1. Ti<sub>3</sub>MoC<sub>4</sub>(100) slab [I4/mmm], 6.4 Å film: HSE06 hybrid DFT (remark: doubtful: it includes the strain energy of another functional's geometry) surface energy 1.6 J/m²
2. alpha-ZrSi: DFT (PBEsol) volume 17 Å³ per atom; vs experiment: volume 17.41 Å³/atom (diffraction)